First-principles data

Calculations on RbBa₂As₅ [Cmc2₁] with r2SCAN+rVV10 yield a net magnetization of 0.00 μB per atom.
With r²SCAN, we obtain for Ba2Pt10H [Cmm2] a mass per unit volume of 15.61 g/cm3, an energy above the convex hull of competing phases of 17 meV per atom, an atomisation energy per atom of 5.38 eV per atom and a N(E_F) of 0.60 per eV per atom.
Calculations on BiInO₂ [Imma] with r2SCAN+rVV10 yield an elastic shear modulus of 19 GPa and a Young modulus of 47 GPa.
With r2SCAN+rVV10, we obtain for CdSe (cadmium(II) selenide) [Fm3̄m] (no spin) a heat of formation of -0.67 eV per atom. As measured, CdSe (P63mc) has a formation enthalpy of -32.6 kcal/mol (300 K).
With r²SCAN, we obtain for an interstitial H atom in Ti₂NbAlB₈ [P6/mmm] an interstitial hydrogen binding energy of -1.51 eV, an effective volume of one added hydrogen atom of 2.4 Å³ and a M_tot(host cell + one H atom) − M_tot(host cell) of 0.00 μB.
Calculations on ZrMn₃Pd₁₂ [P4/mmm] with r²SCAN (remark: the magnetic order is undecided) yield a net magnetization of 0.00 μB per atom.
Calculations on the (311) surface of Zr5N2 [C2/c] with GGA-PBEsol yield a workfunction of 3.28 eV.
Calculations on LaNi₂Ga₅(1 0 3) [Immm] with PET-MAD, on structures that it relaxed and DFT didn't (remark: on (103), with the saddle 0.62 eV below the gas) yield a H₂S dissociation barrier starting from the gas-phase molecule, with energies and relaxed structures from a machine-learned interatomic potential of 0.00 eV.
Calculations on MgO [F-43m] with r²SCAN yield a heat of formation of -2.85 eV per atom. As measured, MgO (Fm-3m) has a formation enthalpy of -602 kJ/mol, or -3.12 eV/atom (298 K).
Calculations on CaHo₂O₄ [Fd3̄m] with HSE yield an ε_∞ of 3.30, a frequency of the lowest Γ-point optical mode of 73 cm-1 and a highest Γ-point phonon frequency including LO–TO splitting of 580 cm-1.
Calculations on stannite CuZn₂InS₄ with r2SCAN+rVV10 yield a mass per unit volume of 4.51 g/cm3, an energy above the convex hull of competing phases of 5 meV per atom and an atomisation energy per atom of 3.59 eV per atom.
With r2SCAN+rVV10, we obtain for CuHgSe₂ [I4̄2d] an elastic shear modulus of 13 GPa and a Young modulus of 36 GPa.
With r²SCAN, we obtain for YNiCu(0 1 2) [Pmma] (no spin) a workfunction of 3.62 eV.
With r²SCAN, we obtain for the (112) surface of Pt4Cu3Si [I4/mmm] a workfunction of 4.91 eV.
Calculations on ordered Ge₀.₅Si₀.₅S₂ [I4̄] with r2SCAN, averaged at 300 K, over all directions yield an average hole effective mass of 1.57 m0.
With r2SCAN+U ΔSCF, scaled to measurement, we obtain for scheelite-type barium tungsten oxide [I4₁/a] an est. first 4f-to-5d transition energy of Ce(III) in absorption of 3.92 eV.
Calculations on Zn₃BeTe₄(2 1 0) [P4̄3m] with r²SCAN yield an E_surf of 0.44 J m⁻².
With r²SCAN, we obtain for tetragonal YOF [P4/nmm] a mean atomic volume of 13.3 Å³/atom. In the lab, YOF (R-3m) shows a volume of 13.10 Å³/atom (diffraction).
With r²SCAN, we obtain for Eu₂RuH₆(1 1 1) [Fm3̄m] an E_surf of 0.58 J m⁻².
With r²SCAN, we obtain for YFeSi2 [Cmcm] a net magnetization of 0.00 μB per atom.
Calculations on Ca2Cu3AlGe4 [P-4m2] with r²SCAN yield a net magnetization of 0.00 μB per atom.
Calculations on Co₂MnGe [Fm3̄m] with r²SCAN yield a mean atomic volume of 11.5 Å³/atom.
With r²SCAN, we obtain for La₃Ga₅SnO₁₄(112̄1) [P321] an E_surf of 1.11 J m⁻².
Calculations on Hf3ZnN [Cmcm] with r2SCAN+rVV10 yield a net magnetization of 0.00 μB per atom.